{"compound": "Sr4Hf3O10", "space_group": "Cmce", "method": "r2SCANh", "mean atomic volume [Å^3/atom]": 15.6}
{"compound": "C15 TaV2", "space_group": "Fd-3m", "system": "(210) surface plane", "method": "r²SCAN", "work function Φ [eV]": 3.78}
{"compound": "HgFe2O4", "space_group": "Fd-3m", "system": "(311) surface plane", "method": "r²SCAN", "remark": "perhaps lowered by a distortion", "surface energy σ [J/m2]": 0.90}
{"compound": "VBO4", "space_group": "I-4", "method": "r2SCAN+rVV10", "incompressibility [GPa]": 22}
{"compound": "BaMg2S3", "space_group": "Immm", "method": "r²SCAN", "net magnetization [Bohr magnetons per atom]": 0.00}
{"compound": "As2I4", "space_group": "P-1", "method": "HSE", "theoretical band-gap energy [eV]": 2.05}
{"compound": "Fe3Rh", "space_group": "P4/mmm", "method": "r²SCAN", "largest local moment [Bohr magnetons]": 3.15, "magnetization [T]": 2.23, "abs(P(EF)) [%]": 39, "energetic preference for ferromagnetism over the lowest-lying alternative ordering [meV per magnetic atom]": 99, "experimental value": "Fe0.75Rh0.25 (alloy): saturation moment per atom = 2.39 μB (0 K)"}
{"compound": "cotunnite-type BaBrCl", "system": "(011) surface plane", "method": "r2SCAN+rVV10", "surface energy σ [J/m2]": 0.33}
{"compound": "delta-Y2S3", "method": "r2SCAN+rVV10", "mean atomic volume [Å^3/atom]": 23.6, "experimental value": "volume = 23.57 Å³/atom (293 K, diffraction)"}
{"compound": "antiperovskite Rb3AuO", "method": "r²SCAN", "theoretical band gap volume deformation potential [eV]": 1.46, "bandgap shift per unit pressure [meV per GPa]": -79.2, "theoretical derivative of the smallest direct bandgap with respect to ln V [eV]": 1.29}
{"compound": "SrPt4Ge2", "space_group": "P42/mnm", "method": "r²SCAN", "theoretical band-gap energy [eV]": 0.00}
{"compound": "BaCd2Cl6", "space_group": "P-31m", "method": "r2SCAN+rVV10", "shear modulus G [GPa]": 9, "Young's modulus (Y) [GPa]": 26}
{"compound": "La2GdO3", "space_group": "P-3m1", "system": "(10-11) surface plane", "method": "r²SCAN", "work function Φ [eV]": 2.63}
{"compound": "CaSiTeO6", "space_group": "P312", "method": "HSE", "theoretical band-gap energy [eV]": 5.47}
{"compound": "RhZn5", "space_group": "Immm", "method": "r²SCAN", "net magnetization [Bohr magnetons per atom]": 0.00}
{"compound": "BiAl(BO3)2", "space_group": "C2", "system": "(001) surface plane", "method": "r²SCAN", "surface energy σ [J/m2]": 0.93}
{"compound": "Zr3Mn2Ga6", "space_group": "Pmmn", "method": "r²SCAN", "density ρ [g cm⁻³]": 7.13, "decomposition energy (negative if stable) [meV atom⁻¹]": -2, "cohesion energy [eV atom⁻¹]": 4.23, "density of states at the Fermi energy [per eV per atom]": 0.57}
{"compound": "NaScCl4", "space_group": "Pbcn", "method": "HSE", "theoretical band-gap energy [eV]": 5.31}
{"compound": "SbI", "space_group": "C2/m", "system": "(60-1) surface plane", "method": "r2SCAN+rVV10", "surface energy σ [J/m2]": 0.15}
{"compound": "zinc-blende BePo", "space_group": "F-43m", "method": "r2SCAN+rVV10", "incompressibility [GPa]": 52}
{"compound": "La3CoCu", "space_group": "P-1", "system": "(100) surface, no spin", "method": "r²SCAN", "work function Φ [eV]": 2.64}
{"compound": "Ca3ZrSi2O9", "space_group": "P21/c", "method": "r²SCAN", "density ρ [g cm⁻³]": 3.49, "decomposition energy (negative if stable) [meV atom⁻¹]": -7, "cohesion energy [eV atom⁻¹]": 6.52, "experimental value": "density = 3.48 g/cm³ (baghdadite, single crystal, natural, about 11% Ti on Zr site, X-ray density)"}
{"compound": "RbNaPbO3", "space_group": "C2/c", "method": "r2SCAN+rVV10", "mean atomic volume [Å^3/atom]": 16.9}
{"compound": "orthorhombic Cu4SnS4", "method": "r²SCAN", "mean atomic volume [Å^3/atom]": 18.3, "experimental value": "Cu4SnS4 (P21/c): volume = 18.66 Å³/atom (170 K, diffraction)"}
{"compound": "YBO3", "space_group": "Cmcm", "method": "derived from DFT (r2SCAN)", "r2SCAN mean-field band gap underlying one-shot GW [eV]": 5.88}
{"compound": "Nb6NiRh", "space_group": "Pm-3", "method": "r²SCAN", "formation energy per atom [eV atom⁻¹]": -0.19}
{"compound": "Ba3Sc2O5Te", "space_group": "P4/mmm", "method": "r²SCAN", "mean atomic volume [Å^3/atom]": 19.1}
{"compound": "BaPbO3", "space_group": "Imma", "method": "HSE", "theoretical band-gap energy [eV]": 0.50}
{"compound": "Mn13Fe3", "space_group": "Amm2", "system": "(011) surface plane", "method": "r²SCAN", "surface energy σ [J/m2]": 1.67}
{"compound": "BiInSeS2", "space_group": "Pnma", "method": "r²SCAN", "formation energy per atom [eV atom⁻¹]": -0.57}
{"compound": "Cr3BO6", "space_group": "Pnma", "method": "HSE", "remark": "the magnetic order is undecided", "largest local moment [Bohr magnetons]": 2.36, "magnetization [T]": 0.00, "energetic preference for ferromagnetism over the lowest-lying alternative ordering [meV per magnetic atom]": -24}
{"compound": "Ni9SiSb2", "space_group": "P4/mmm", "method": "r²SCAN", "mean atomic volume [Å^3/atom]": 11.8}